DFT results

BaSrH2Br4 (Pm); r2SCAN; lattice parameter a: 5.991 Å; lattice constant b: 4.859 Å; c: 8.244 Å; density: 3.985 g/cm3; ⟨dNN⟩: 2.485 Å
TiIn2Br2I4 (C2/m); HSE06; atomic volume: 37.5 A^3/atom
XeBr4 (I4/m), pressure: 4 GPa; rVV10; elastic constant C33: 57.03 GPa; elastic constant C44: 10.21 GPa; Poisson's ratio νH in the Hill approximation: 0.304
Sn2Ca3O7 (I4/mmm); HSE06; theoretical Eg: 4.11 eV
Mn2CoGe (P4/mmm); HSE06 (remark: doubtful: it relaxed to a cell whose proportions differ from the given one's by over 8%); theoretical Eg: 0.00 eV
SnGe5SeTe5 (Cm), -1.5% uniaxial strain along [001]; PBEsol (remark: doubtful: the gap is so narrow that the bands may be inverted); hole effective mass (harmonic mean over directions): 0.126 mₑ
Al2OTe2 (Imm2); PET-MAD-S 1.6+D3(BJ) (machine-learned potential) (remark: doubtful: it relaxed to a cell whose proportions differ from the given one's by over 8%); bulk modulus K: 23 GPa
PtMn2Cr (Fm-3m), cell parameters taken from CrMn2Co; r2SCAN (remark: doubtful); ⟨dNN⟩: 2.547 Å; Pt-site bond length averaged over the 8 nearest neighbours: 2.547 Å
NbCuTe2 (P21/m); r2SCAN; atomic volume: 22.7 A^3/atom
Cu2Ni9Fe (P4/mmm); LAK; theoretical Eg: 0.00 eV
MnTiF6 (manganese fluorotitanate) (Fm-3m), -1.5% (111) biaxial strain; TASK; net magnetic moment μ: 0.62 μB per atom
RuAsSe (P21/c); HSE06; density: 8.191 g/cm3; ⟨dNN⟩: 2.430 Å; lattice parameter a: 6.042 Å; lattice constant b: 6.052 Å; c: 6.117 Å; conventional-cell β: 112.4 °; vs measured: density = 8.11 g/cm³ (arsenopyrite type, 298 K, X-ray density)
V2CO (P63/mmc); PET-MAD-S 1.6 (machine-learned potential); VRH shear modulus G: 78.74 GPa; Young's modulus (Voigt–Reuss–Hill average): 212.9 GPa; elastic constant C11: 325.5 GPa; elastic constant C12: 181.2 GPa; elastic constant C13: 196.1 GPa; elastic constant C33: 359.4 GPa
CuPtSr2 (P63/mmc), -1.5% (0001) biaxial strain; r2SCAN+SOC; atomic volume: 31.4 A^3/atom
thiourea (thiocarbamide) (Pnma), pressure: 8 GPa; r2SCAN+D3(BJ); atomic volume: 7.9 A^3/atom; vs measured: CH4N2S (Pnma) at ambient pressure: volume = 11.27 Å³/atom (diffraction)
MgCaSrPAs (Cmc21), +1.2% (100) biaxial strain; GLLB-SC; hole effective mass (harmonic mean over directions): 0.707 mₑ